{"compound": "Zr5Tl3", "space_group": "I4/mcm", "method": "DFT-r2SCAN", "cell volume per atom [Å3/atom]": 23.0}
{"compound": "Li2VO2(PO4)", "space_group": "Pna21", "method": "r2SCAN+U", "crystal density [g cm⁻³]": 3.14, "energy relative to the most stable decomposition products [meV per atom]": 5}
{"compound": "Cs4Be2TeS3", "space_group": "No. 26", "method": "HSEsol", "cell volume per atom [Å3/atom]": 31.2}
{"compound": "SrCuSeF", "space_group": "No. 129", "expt.": "volume = 18.25 Å³/atom (diffraction)", "method": "r2SCANh", "cell volume per atom [Å3/atom]": 18.1}